* europium zinc germanide EuZnGe in P6<sub>3</sub>/mmc, no. 194: PBE+U calculated gap between filled and empty bands at the mesh's k-points, which can be wider than the band gap (0 if under 0.1 eV) 0.00 eV
* Cd2Zn3Se2Te3 in Cm: PBE formation energy -0.53 eV/atom
* body-centered tetragonal ZnO, uniaxially strained by -2.25% along [100]: PBE calculated band gap 0.85 eV; vs lab value: unstrained ZnO (phase not stated): band gap 3.37 eV (intrinsic ZnO)
* anti-CdCl2-type Cs<sub>2</sub>O: PBE0 calculated smallest direct gap 3.305 eV; vs lab value: smallest direct gap 2.2 eV (powder, 4.2 K, optical absorption)
* InGaAlSb3 in P3m1: PBEsol formation energy -0.08 eV/atom
* calcite-type AlBO<sub>3</sub>: PBEsol hole mass (harmonic mean over directions) 1.250 m_e
* WSi<sub>2</sub>C<sub>3</sub> in P3m1, no. 156: PBE volume 11.3 Å³/atom
* Pb<sub>2</sub>Sn<sub>4</sub>S<sub>3</sub>Se<sub>3</sub> in P2/m, no. 10, -0.8% equibiaxial strain in (001): PBEsol energy relative to the unstrained cell 0.877 meV/atom, mean in-plane stress, positive in tension -0.655 GPa
* potassium lanthanum tin oxide KLaSn<sub>2</sub>O<sub>6</sub> in P4/mmm, no. 123, uniaxially strained by -1% along [001]: PBEsol calculated smallest direct gap 2.014 eV
* RbSnBr3 in Pm-3m, +1% biaxial strain in the (111) plane, other dimensions held: PBE lowest optical phonon at the zone centre (negative if imaginary) -40.35 cm⁻¹
* KPb2PI2 in P-6m2, at 2 GPa: PBEsol lattice constant a 4.158 Å, lattice constant c 12.67 Å, density 6.462 g/cm³, mean distance to the nearest neighbour 3.117 Å, mean distance from the I site to its 6 nearest neighbours 3.354 Å
* Pb<sub>2</sub>Si<sub>3</sub>C<sub>2</sub>Ge<sub>3</sub> in R3m, no. 160: r2SCAN density of states within about 0.2 eV of the Fermi level 0.181 states/eV per atom